With PET-MAD-S 1.6 (machine-learned potential), we obtain for scandium oxyorthosilicate (I41/amd, no. 141) a bulk modulus B0 of 173 GPa.
Calculations on β-copper(I) tetraiodomercurate(II) with DFT-LDA yield a cell volume per atom of 31.1 Å³/atom. In the lab, it shows a volume of 32.45 Å³/atom (diffraction).